Calculated properties

We ran HSE06 hybrid DFT on MnRhSb (manganese rhodium antimonide) (space group F4̄3m, cubic) and found that its atomic volume is 19.2 Å^3/atom. As measured, it has a volume of 19.34 Å³/atom (diffraction).
When La₄ZrPb₃O₄ (lanthanum zirconium lead oxide) (space group I4mm, tetragonal) is calculated with DFT-LDA, the near-Fermi-level density of states (DOS, window half-width ≈ 0.4 eV) is 0.444 states/eV per atom.
We ran r2SCAN meta-GGA on Ta₂P (tantalum phosphide) (space group P6̄2m, hexagonal) and found that its near-Fermi-level density of states (DOS, window half-width ≈ 0.2 eV) is 0.465 states/eV per atom.
We ran HSE06 hybrid DFT on ordered Cu₂Al₀.₅Ga₀.₅S₃ (space group Cm, monoclinic) (ε_biax = +1.2% in the (001) plane) and found that its calculated E_gap is 0.00 eV.